Computed values

* MgZr3N (Pmmm): OFR2 volume 19 Å³ per atom
* L12 MnNi3 (Pm-3m), uniaxial strain ∥ [110]: +2%, transverse dimensions constant: PET-OMat-S (machine-learned potential) energy relative to the unstrained cell 4.247 meV/atom, uniaxial stress, positive in tension 5.845 GPa
* InAl4Sb5 (Cm): HSE06 volume 30 Å³ per atom
* rock-salt BaO (Fm-3m), +0.5% isotropic strain within the (001) plane: LDA computed smallest direct gap 1.680 eV [lab value: unstrained BaO (NaCl type, Fm-3m): smallest direct gap 3.98 eV (single crystal, 2 K, direct gap at X point)]
* cubic BAs (F-43m): PBEsol+D3 (remark: without LO-TO splitting) top optical phonon 698 cm⁻¹ [lab value: highest zone-centre phonon 697.7 cm⁻¹ (zinc blende, single crystal, Raman spectroscopy)]
* MgCdZn3S5 (R3m), -2% biaxial strain in the (0001) plane: PBEsol (remark: without LO-TO splitting) top optical phonon 405 cm⁻¹
* Cl6Cs2Pb (P-3m1): PBEsol lowest optical phonon at the zone centre (negative if imaginary) 40.22 cm⁻¹, mean electronic relative permittivity 3.433, long-wavelength refractive index (mean over directions) 1.853
* FrRbAg2Te2 (P-3m1): r2SCAN lowest optical phonon at the zone centre (negative if imaginary) 35.23 cm⁻¹
* ordered CsVTe0.5S0.5Se2 (P1): MACE-MPA-0 (machine-learned potential) shear modulus (Hill average) 4.65 GPa, Young's modulus (Hill average) 12.03 GPa, highest zone-centre vibration of the computed cell 365.6 cm⁻¹, energy of mixing from CsVSSe2 and CsVTeSe2 in the P-1 structure 2.066 meV/atom, Poisson's ratio (Hill average) 0.294, longitudinal speed of sound in a polycrystal 1.962 km/s
* Pd4GeSi (P4mm): HSE06 energy of formation -0.7 eV per atom
* gray tin (Sn), uniaxial strain ∥ [110]: -3%, transverse dimensions constant: v2-sregTM density of states within about 0.2 eV of the Fermi level 0.039 states/eV per atom
* AlC2Mo4Sn (P-6m2), lattice fixed to that of Nb4AlSnC2: PBEsol computed band gap 0.0 eV
* O2Ti (R3m), lattice fixed to that of MoO2: MS2 computed smallest direct gap 1.632 eV [lab value: unstrained O2Ti (anatase, I41/amd): smallest direct gap 3.5 eV]
* Au2S2SeSn (Cmc21): r2SCAN density 6.629 g/cm³, mean distance to the nearest neighbour 2.363 Å, lattice constant b 8.099 Å, lattice constant c 6.684 Å, mean distance from the Au site to its 4 nearest neighbours 2.824 Å
* Cl4KRbRuS2 (I-4m2): r2SCAN+D3(BJ) hole mass (harmonic mean over directions) 0.997 m_e
* Mg2PtZn (Fm-3m): r2SCAN energy of formation -0.5 eV per atom